r2SCAN+rVV10 shifted to the HSE06 gap gives BaZrSe₃ in Pm3̄m a direct absorption at 589 nm of 20 per μm and an efficiency of an ideal solar cell 0.5 μm thick by direct absorption of 14.6 %.

r2SCAN+rVV10 gives Na₃TlCl₆ in C2 a mean electron effective mass of 1.30 electron masses.

r2SCAN gives Y₂PdSi₃ in P6/mmm an elastic constant (C11) of 250 GPa, an elastic constant (C12) of 91.1 GPa, an elastic constant (C13) of 48.6 GPa, an elastic constant (C33) of 153 GPa and an elastic constant (C44) of 59.9 GPa.

r2SCAN predicts that Ti₅Si₄ in P4₁2₁2 has a shear modulus of 102 GPa, a Young's modulus of 250 GPa, a Poisson ratio of 0.22, a density of 4.30 g/cm³, a hydrostatic bulk modulus of 151 GPa and a universal anisotropy index of 0.06. Experiment gives it a Young's modulus of 241 GPa (polycrystal, nanoindentation at 50 mN) and a density of 4.25 g/cm³ (tetragonal).

r2SCAN gives La₂Zn₄GaSi₃ in P4̄m2 a permittivity at 633 nm (ε1) of 2.9 and a permittivity at 633 nm (ε2) of 26.

r2SCAN+rVV10 predicts that ordered SnTe₀.₅Se₀.₅ in R3m has a volume of 31.2 Å³ per atom.

r2SCAN with spin–orbit coupling predicts that NaInGeS3 in P21/m has a valence spin splitting of 0.00 meV, a valence spin splitting coefficient α of 0.00 eV Å, a conduction spin splitting of 0.00 meV and a conduction spin splitting coefficient α of 0.00 eV Å.

r2SCAN+rVV10 predicts that V₄SbTe₈ in F4̄3m has a field gradient Vzz (V) of 0.93 ×10²¹ V/m², a field gradient's asymmetry (V) of 0.00, a quadrupole coupling size (V) of 1.17 MHz, a highest NQR line (V) of 0.250 MHz and a field gradient Vzz (Sb) of 0.00 ×10²¹ V/m².